Computed values

In experiments on MoP (P-6m2) at ambient pressure, the density is 7.5 g/cm³. MoP (space group P63/mmc) (at 10 GPa) was studied in PBE, where its density ρ equals 7.574 g cm⁻³, its average nearest-neighbor distance equals 2.430 angstrom and its average of the 6 shortest interatomic distances from the P site equals 2.430 angstrom.

CuCo (space group No. 164) was studied in PBE, where its density ρ equals 8.845 g cm⁻³, its average nearest-neighbor distance equals 2.474 angstrom, its lattice parameter a equals 2.524 angstrom, its unit-cell edge length c equals 8.335 angstrom and its average of the 12 shortest interatomic distances from the Cu site equals 2.555 angstrom.

Th2SbO2I (space group No. 99) was studied in PBEsol, where its density ρ equals 9.622 g cm⁻³, its average nearest-neighbor distance equals 2.674 angstrom, its lattice parameter a equals 4.130 angstrom, its unit-cell edge length c equals 7.536 angstrom and its average of the 13 shortest interatomic distances from the Sb site equals 3.444 angstrom.

Within PBEsol, GeSi4C5 (space group No. 82) is found to have a density ρ of 3.799 g cm⁻³, an average nearest-neighbor distance of 1.898 angstrom, a lattice parameter a of 6.970 angstrom, a unit-cell edge length c of 4.410 angstrom and an average of the 4 shortest interatomic distances from the Ge site of 1.980 angstrom.

Within PBEsol, Sc2InGaO6 (space group Cm) is found to have a density ρ of 4.889 g cm⁻³, an average nearest-neighbor distance of 1.962 angstrom, a lattice parameter a of 13.00 angstrom, a b of 3.233 angstrom, a unit-cell edge length c of 6.149 angstrom and a conventional unit cell angle β of 103.2 °.

Ba2SbI (space group No. 156) was studied in PBEsol, where its density ρ equals 4.290 g cm⁻³, its average nearest-neighbor distance equals 3.423 angstrom, its lattice parameter a equals 5.082 angstrom, its unit-cell edge length c equals 9.056 angstrom and its Ba-site bond distance averaged over the first neighbor shell equals 3.478 angstrom.

Within PBE, CdMnTe2 (space group R-3m) is found to have a density ρ of 6.628 g cm⁻³, an average nearest-neighbor distance of 2.935 angstrom, a lattice parameter a of 4.172 angstrom, a unit-cell edge length c of 21.07 angstrom and an average of the 6 shortest interatomic distances from the Te site of 2.984 angstrom.

In the lab, TlBr (Fm-3m) shows a = 6.56 Å (film). In the lab, TlBr (cubic, Pm-3m) shows a density of 7.557 g/cm³ (290.3 K). rock-salt TlBr was studied in PBE, where its density ρ equals 6.122 g cm⁻³, its average nearest-neighbor distance equals 3.378 angstrom, its lattice parameter a equals 6.757 angstrom and its average of the 6 shortest interatomic distances from the Br site equals 3.378 angstrom.

InAl3C3 (space group No. 187) was studied in PBEsol, where its density ρ equals 4.067 g cm⁻³, its average nearest-neighbor distance equals 2.018 angstrom, its lattice parameter a equals 3.404 angstrom, its unit-cell edge length c equals 9.433 angstrom and its Al-site bond distance averaged over the first neighbor shell equals 2.028 angstrom.

Ga2AlBAs4 (space group No. 6) was studied in PBEsol, where its density ρ equals 4.885 g cm⁻³, its average nearest-neighbor distance equals 2.269 angstrom, its lattice parameter a equals 6.361 angstrom, its b equals 3.819 angstrom, its unit-cell edge length c equals 6.674 angstrom and its conventional unit cell angle β equals 90.12 °.

Within PBE, In3AsSb2 (space group P3m1) is found to have a density ρ of 5.365 g cm⁻³, an average nearest-neighbor distance of 2.774 angstrom, a lattice parameter a of 4.590 angstrom, a unit-cell edge length c of 11.24 angstrom and an average of the 4 shortest interatomic distances from the In site of 2.812 angstrom.

Within PBE, ScAl3N4 (space group No. 6) is found to have a density ρ of 3.268 g cm⁻³, an average nearest-neighbor distance of 1.917 angstrom, a lattice parameter a of 5.083 angstrom, a b of 3.222 angstrom, a unit-cell edge length c of 5.643 angstrom and a conventional unit cell angle β of 90.31 °.

GeC (space group Pnnm) was studied in PBEsol, where its density ρ equals 5.750 g cm⁻³, its average nearest-neighbor distance equals 1.771 angstrom, its lattice parameter a equals 5.335 angstrom, its b equals 5.688 angstrom, its unit-cell edge length c equals 3.222 angstrom and its average of the 3 shortest interatomic distances from the Ge site equals 2.012 angstrom.

Sr2PVO6 (space group No. 123) was studied in PBEsol, where its density ρ equals 5.436 g cm⁻³, its average nearest-neighbor distance equals 1.985 angstrom, its lattice parameter a equals 3.793 angstrom, its unit-cell edge length c equals 7.498 angstrom and its average of the 6 shortest interatomic distances from the P site equals 1.825 angstrom.

Within PBEsol, InBPAs (space group No. 25) is found to have a density ρ of 5.133 g cm⁻³, an average nearest-neighbor distance of 2.196 angstrom, a lattice parameter a of 3.582 angstrom, a b of 3.694 angstrom, a unit-cell edge length c of 5.661 angstrom and an average of the 4 shortest interatomic distances from the B site of 2.113 angstrom.

perovskite CsCaF3 (biaxially strained by +1% in the (001) plane) was studied in PBEsol, where its density ρ equals 4.165 g cm⁻³, its average nearest-neighbor distance equals 2.435 angstrom, its shortest Ca–neighbor distance in the first coordination shell equals 2.232 angstrom, its longest Ca–neighbour distance in the first coordination sphere equals 2.266 angstrom and its ε_⊥ (normal to the (001) plane) equals -0.484 %.

Measurements on BaTe (Fm-3m) find a density of 5.13 g/cm³ (298 K) and a = 6.999 Å (NaCl (B1) type). rock-salt BaTe (space group Fm-3m) was studied in PBEsol, where its density ρ equals 5.257 g cm⁻³, its average nearest-neighbor distance equals 3.472 angstrom, its lattice parameter a equals 6.943 angstrom and its average of the 6 shortest interatomic distances from the Ba site equals 3.472 angstrom.

Within PBEsol, GeZrO4 (space group No. 65) is found to have a density ρ of 5.682 g cm⁻³, an average nearest-neighbor distance of 1.940 angstrom, a lattice parameter a of 6.530 angstrom, a b of 6.672 angstrom, a unit-cell edge length c of 3.057 angstrom and an average of the 6 shortest interatomic distances from the Ge site of 1.935 angstrom.

Within PBEsol, Sc4InYN6 (space group No. 8) is found to have a density ρ of 5.413 g cm⁻³, an average nearest-neighbor distance of 2.239 angstrom, a lattice parameter a of 10.72 angstrom, a b of 3.239 angstrom, a unit-cell edge length c of 9.155 angstrom and a conventional unit cell angle β of 115.5 °.

La3YFe4O12 (space group No. 229) was studied in PBEsol, where its density ρ equals 7.002 g cm⁻³, its average nearest-neighbor distance equals 2.053 angstrom, its lattice parameter a equals 7.588 angstrom and its average of the 6 shortest interatomic distances from the Fe site equals 1.897 angstrom.

Within rev-vdW-DF2, NbWSe4 (space group P-3m1) is found to have a density ρ of 7.703 g cm⁻³, an average nearest-neighbor distance of 2.576 angstrom, a lattice parameter a of 3.374 angstrom, a unit-cell edge length c of 25.92 angstrom and an average of the 3 shortest interatomic distances from the Se site of 2.576 angstrom.

Within PBEsol, EuAg3Hg2 (space group No. 65) is found to have a density ρ of 11.09 g cm⁻³, an average nearest-neighbor distance of 2.885 angstrom, a lattice parameter a of 5.835 angstrom, a b of 9.678 angstrom, a unit-cell edge length c of 4.650 angstrom and an average of the 8 shortest interatomic distances from the Hg site of 2.877 angstrom.

As measured, GeTe (Fm-3m) has a density of 6.19 g/cm³ (β, cubic) and a = 5.996 Å (rock salt). β-GeTe was studied in PBE, where its density ρ equals 6.162 g cm⁻³, its average nearest-neighbor distance equals 2.999 angstrom, its lattice parameter a equals 5.999 angstrom and its average of the 6 shortest interatomic distances from the Ge site equals 2.999 angstrom.

Within r²SCAN, Sn2Ge5C (space group No. 156) is found to have a density ρ of 5.656 g cm⁻³, an average nearest-neighbor distance of 2.355 angstrom, a lattice parameter a of 3.960 angstrom, a unit-cell edge length c of 13.24 angstrom and an average of the 4 shortest interatomic distances from the C site of 2.285 angstrom.

Ge2Si3 (space group No. 8) was studied in PBEsol, where its density ρ equals 3.628 g cm⁻³, its average nearest-neighbor distance equals 2.372 angstrom, its lattice parameter a equals 20.27 angstrom, its b equals 3.905 angstrom, its unit-cell edge length c equals 5.518 angstrom and its conventional unit cell angle β equals 105.8 °.

Within PBE, Cu2GaAlO4 (space group No. 164) is found to have a density ρ of 5.532 g cm⁻³, an average nearest-neighbor distance of 1.899 angstrom, a lattice parameter a of 2.946 angstrom, a unit-cell edge length c of 11.49 angstrom and an average of the 6 shortest interatomic distances from the Ga site of 1.995 angstrom.

PbMoSe4 (space group P3m1) was studied in rev-vdW-DF2, where its density ρ equals 7.298 g cm⁻³, its average nearest-neighbor distance equals 2.748 angstrom, its lattice parameter a equals 3.524 angstrom, its unit-cell edge length c equals 13.10 angstrom and its average of the 6 shortest interatomic distances from the Pb site equals 2.908 angstrom.

Within PBEsol, GaAl5P6 (space group No. 156) is found to have a density ρ of 2.647 g cm⁻³, an average nearest-neighbor distance of 2.364 angstrom, a lattice parameter a of 3.857 angstrom, a unit-cell edge length c of 19.02 angstrom and an average of the 4 shortest interatomic distances from the P site of 2.367 angstrom.

Measurements on SrPt5 (P6/mmm) find a density of 16.14 g/cm³ (Cu5Ca type) and a = 5.39, c = 4.37 Å (quoted from Pearson's handbooks). Within PBEsol, SrPt5 (space group P6/mmm) is found to have a density ρ of 16.04 g cm⁻³, an average nearest-neighbor distance of 2.750 angstrom, a lattice parameter a of 5.407 angstrom, a unit-cell edge length c of 4.348 angstrom and an average of the 18 shortest interatomic distances from the Sr site of 3.353 angstrom.

When LiInSe2 (orthorhombic, Pna21) is measured, the density is 4.47 g/cm³. LiInSe2 (space group No. 115) was studied in r²SCAN, where its density ρ equals 4.454 g cm⁻³, its average nearest-neighbor distance equals 2.551 angstrom, its lattice parameter a equals 4.151 angstrom, its unit-cell edge length c equals 6.052 angstrom and its average of the 4 shortest interatomic distances from the Li site equals 2.534 angstrom.

W3AlC2 (space group P63/mmc) was studied in PBE, where its density ρ equals 13.22 g cm⁻³, its average nearest-neighbor distance equals 2.246 angstrom, its lattice parameter a equals 3.060 angstrom, its unit-cell edge length c equals 18.66 angstrom and its W-site bond distance averaged over the first neighbor shell equals 2.154 angstrom.

Experimentally, CaIr2 (Fd-3m) has a = 7.545 Å (powder). Within PBEsol, cubic Laves phase CaIr2 is found to have a density ρ of 13.41 g cm⁻³, an average nearest-neighbor distance of 2.801 angstrom, a lattice parameter a of 7.491 angstrom and an average of the 6 shortest interatomic distances from the Ir site of 2.649 angstrom.